Task: estimate the r2SCAN result for HfSb (space group Pm-3m, cubic).
Answer: volume 22.0 Å³ per atom

Task: estimate the SCAN result for L11 CuPt.
Answer: volume 13.3 Å³ per atom

Q: What does PBEsol give for TiHfSr2O6 (space group Pmm2, orthorhombic) (+3% biaxial strain in the (100) plane)?
A: The volume is 13.4 Å³ per atom.

Task: estimate the PBEsol result for Ti2HfSiO8 (space group Pmmm, orthorhombic) (at 2.5 GPa).
Answer: volume 10.2 Å³ per atom

Q: What does rSCAN give for TaHf (space group P-3m1, trigonal)?
A: The volume is 20.1 Å³ per atom.

Task: estimate the PBEsol result for cubic titanium carbide (at 3 GPa).
Answer: volume 9.8 Å³ per atom
Experimentally, TiC (Fm-3m) at ambient pressure has a volume of 10.13 Å³/atom (diffraction).

Task: estimate the AM05 result for Al6GaNAs6 (space group Cm, monoclinic).
Answer: volume 20.9 Å³ per atom

Task: estimate the PBEsol result for silver selenide (space group Fm-3m, cubic).
Answer: volume 20.8 Å³ per atom
In experiments on Ag2Se (P212121), the volume is 19.86 Å³/atom (290 K, diffraction).

Q: What does SevenNet-l3i5 (machine-learned potential) give for Pd2Pt (space group Cmcm, orthorhombic)?
A: The volume is 15.5 Å³ per atom.

Q: What does MACE-MPA-0 (machine-learned potential) give for Bi2In2Ni3 (space group C2/m, monoclinic) (-1.2% biaxial strain in the (010) plane)?
A: The volume is 19.6 Å³ per atom.

Task: estimate the PBE result for B20 iron monosilicide (+1% biaxial strain in the (111) plane).
Answer: volume 11.2 Å³ per atom

Task: estimate the rev-vdW-DF2 result for iridium ditelluride (space group P-3m1, trigonal) (+0.75% biaxial strain in the (11-20) plane).
Answer: volume 26.0 Å³ per atom
When unstrained IrTe2 (C2) is measured, the volume is 23.77 Å³/atom (100 K, diffraction).